r²SCAN predicts that Hf₈Co₄Cu₃Rh (space group I4/mmm) has a V/N of 16.3 Å^3/atom.

OFR2 predicts that Th₄N₂Bi₂SO (space group C222) has a V/N of 22.8 Å^3/atom.

r2SCAN+D3(BJ) predicts that AuGaS₂ (space group R3̄m) has a V/N of 19.8 Å^3/atom.

Experiment gives Na3ErCl6 (P21/c) a volume of 25.21 Å³/atom (diffraction). GGA-PBEsol predicts that Na3ErCl6 (space group P21/c) has a V/N of 24.5 Å^3/atom.

HSE gives WMo3P6As2 (space group Cm) a V/N of 15.0 Å^3/atom.

PET-OMAD-S (machine-learned potential) predicts that Ba₄SrZn₅ (space group P4/mmm) has a V/N of 31.1 Å^3/atom.

In the lab, KNiCl3 (P63cm) shows a volume of 23.80 Å³/atom (diffraction). GGA-PBEsol gives KNiCl3 (space group C2/m) a V/N of 25.9 Å^3/atom.

HSE predicts that Ni8BC3 (space group P422) has a V/N of 8.5 Å^3/atom.

MACE-MPA-0 (machine-learned potential) gives SrCa₂Zn₂Si₂ (space group R3̄m) a V/N of 26.7 Å^3/atom.

GGA-PBEsol gives Ni₅As (space group C2/m) a V/N of 10.9 Å^3/atom.

GGA-PBEsol gives BaSrCdAs2 (space group Cmc21) a V/N of 29.4 Å^3/atom.

r²SCAN predicts that HfTi₅Rh₈In₂ (space group P2/m) has a V/N of 15.5 Å^3/atom.